Task: estimate the optB88-vdW result for CaGe<sub>3</sub>Mg (Pmn2<sub>1</sub>, orthorhombic).
Answer: density of states N(E) averaged over approximately E<sub>F</sub> ± 0.2 eV 0.161 states/eV per atom

Q: What does DFT-LDA give for CeFeGe<sub>3</sub> (I4mm, tetragonal) (pressurized to 7.5 GPa)?
A: The calculated VBM–CBM gap is 0.00 eV.
Measurements on CeFeGe3 (I4mm) at ambient pressure find a band gap of 0 eV (a metal, no gap).

Q: What does PBEsol+D3(BJ) give for GeIO<sub>6</sub>Rb (P312, trigonal) (remark: without LO-TO splitting)?
A: The maximum zone-center phonon frequency (no LO-TO splitting) is 694 cm-1.

Task: estimate the r²SCAN result for YMo5 (P4/mmm).
Answer: phonon-induced electrical resistivity parallel to the basal plane at room temperature 12.81 uOhm cm, c-axis electron-phonon resistivity at room temperature 31.76 uOhm cm, λ<sub>ep</sub> 0.453 and electronic mean free path ℓ at room temperature 6.552 nm

Task: estimate the PET-OMAD-S (machine-learned potential) result for CdGaSbS (R3m) (remark: without LO-TO splitting).
Answer: maximum zone-center phonon frequency (no LO-TO splitting) 298 cm-1

Q: What does SOGGA give for NbTa<sub>2</sub>W<sub>4</sub> (R-3m, rhombohedral) (remark: doubtful: the average over energy may be far from the value at the Fermi level itself, and can even change the other way)?
A: The density of states N(E) averaged over approximately E<sub>F</sub> ± 0.2 eV is 0.567 states/eV per atom.

Task: estimate the RPA@PBEsol result for XA-type AlCoTi<sub>2</sub> (remark: doubtful: it includes the strain energy of another functional's geometry).
Answer: enthalpy of formation -0.21 eV per atom

Q: What does optB88-vdW give for CGe<sub>3</sub> (R3m, rhombohedral) (remark: doubtful: it includes the strain energy of another functional's geometry)?
A: The enthalpy of formation is 0.55 eV per atom.